Simulation summary

With r²SCAN+D3(BJ), we obtain for W2NbC3 [P-3m1] a V/N of 10.6 Å3/atom. Calculations on CaZnFe4O8 [R3m] with GGA-PBEsol yield a calculated band gap of 0.00 eV. Calculations on γ′-tetranickel nitride (-1% biaxial strain in the (110) plane) with LDA yield a V/N of 9.6 Å3/atom. With MACE-MPA-0 (machine-learned potential), we obtain for Ru6Rh7Co [P3m1] (-1% biaxial strain in the (0001) plane) a strain energy Es of 5.890 meV per atom and an average in-plane stress (tensile positive) of -7.018 GPa. Calculations on magnesium metatitanate [P4mm] (at 10 GPa) with GGA-PBEsol yield a V/N of 10.9 Å3/atom. When MgTiO3 (R-3) at ambient pressure is measured, the volume is 10.26 Å³/atom (diffraction). Calculations on Pb2SiC [P-6m2] with r²SCAN+rVV10 yield a V/N of 27.7 Å3/atom. With MACE-MPA-0 (machine-learned potential), we obtain for WCoCuAl [P4mm] (-1% uniaxial strain along [100]) a V/N of 13.0 Å3/atom. With GGA-PBEsol, we obtain for Sr2ZrNbO6 [P4/mmm] (at 6 GPa) an a-axis lattice constant of 4.031 Å, a lattice parameter c of 8.078 Å, a ρ of 5.762 g cm⁻³, an average distance from each atom to its closest neighbor of 2.171 Å, a d_min(Zr–first shell) of 2.015 Å and a maximum distance from Zr to its first-shell neighbors of 2.060 Å. Calculations on CdHgBr2I2 [Pmm2] with GW (G0W0@LDA) yield a calculated band gap of 2.52 eV. With PW91, we obtain for a two-dimensional crystal of gallium(II) selenide a softest optical mode frequency at q = 0 (negative if unstable) of 53.82 cm^-1. With r²SCAN, we obtain for Hf3Mo3C2N4 [P-3m1] (at 10 GPa) an a-axis lattice constant of 3.032 Å, a lattice parameter c of 16.61 Å, a ρ of 11.34 g cm⁻³, an average distance from each atom to its closest neighbor of 2.217 Å, a d_min(N–first shell) of 2.203 Å and a maximum distance from N to its first-shell neighbors of 2.266 Å. With revPBE, we obtain for titanium(II) bromide [Fm-3m] a maximum site-projected spin moment of 1.425 Bohr magnetons.